[PBE] ordered Hg0.5Mg0.5S in #156, +2% [0001] uniaxial strain, lateral dimensions fixed (remark: doubtful): direction-averaged optical dielectric constant = 6.667, mean long-wavelength refractive index = 2.582
[PBEsol] Al2Se3 in #146 (remark: doubtful): direction-averaged optical dielectric constant = 6.561, mean long-wavelength refractive index = 2.562
[PBEsol] double perovskite Ba2CaTeO6, at 6 GPa: direction-averaged optical dielectric constant = 4.033
[PBE+D3(BJ)] wurtzite InP in P63mc, +1% uniaxial strain along [0001] (remark: doubtful): direction-averaged optical dielectric constant = 11.74; vs measured: unstrained InP (F-43m): electronic permittivity 9.61 (300 K)
[PBEsol] wurtzite CdTe (remark: doubtful): direction-averaged optical dielectric constant = 8.946, mean long-wavelength refractive index = 2.991; vs measured: CdTe (F-43m): refractive index 2.74 (at 1550 nm); CdTe (zincblende, F-43m): electronic permittivity 7.2 (300 K)
[PBEsol] InGaAlP3 in #156 (remark: doubtful): direction-averaged optical dielectric constant = 9.982, mean long-wavelength refractive index = 3.159
[PBEsol] GaAl2As3 in P3m1, -0.8% uniaxial strain along [1-100] (remark: doubtful): direction-averaged optical dielectric constant = 10.93, mean long-wavelength refractive index = 3.305
[PBEsol] hydrophilite (CaCl2): direction-averaged optical dielectric constant = 2.784, mean long-wavelength refractive index = 1.669; vs measured: refractive index 1.52 (at 589 nm, 298 K)
[LDA] YScAlN3 in #156, cell parameters taken from YScGaN3: direction-averaged optical dielectric constant = 9.478
[PBE] c-BN: direction-averaged optical dielectric constant = 4.606, mean long-wavelength refractive index = 2.146, Δn (ne − no) = 0.000; vs measured: electronic permittivity 4.5 (zincblende), refractive index 2.117 (zincblende, nominally at 540-590 nm); BN (hexagonal layered (hBN), P63/mmc): size of the birefringence 0.9 (single crystal, at 250 nm, optically negative, imaging spectroscopic ellipsometry)
[LDA] Al6SbAs5 in P3m1 (remark: doubtful): direction-averaged optical dielectric constant = 10.05
[PBE] AlTaO4 in #115: direction-averaged optical dielectric constant = 5.381
[PBEsol] BiCl3 in #221, +2% (001) biaxial strain, out-of-plane dimension fixed (remark: doubtful: the k-mesh, or the interpolation on it, may be too coarse): direction-averaged optical dielectric constant = 5.039, mean long-wavelength refractive index = 2.245
[r2SCAN] BaSe in Fm-3m, on the lattice of BaTe: direction-averaged optical dielectric constant = 4.437, mean long-wavelength refractive index = 2.106, Δn (ne − no) = 0.000; vs measured: unstrained BaSe (cubic, Fm-3m): refractive index 2.268 (at 589 nm, 298 K); unstrained BaSe (rock-salt, Fm-3m): electronic permittivity 4.97
[r2SCAN+D3(BJ)-ATM] BP in #216, cell parameters taken from BAs: direction-averaged optical dielectric constant = 8.932, mean long-wavelength refractive index = 2.989, Δn (ne − no) = 0.000; vs measured: unstrained BP (F-43m): refractive index 3; unstrained BP (zincblende, F-43m): electronic permittivity 8.6
[r2SCAN+D3(BJ)-ATM] KF in Fm-3m: direction-averaged optical dielectric constant = 1.944, mean long-wavelength refractive index = 1.395, Δn (ne − no) = 0.000; vs measured: electronic permittivity 1.85, refractive index 1.35 (cubic, at 589 nm)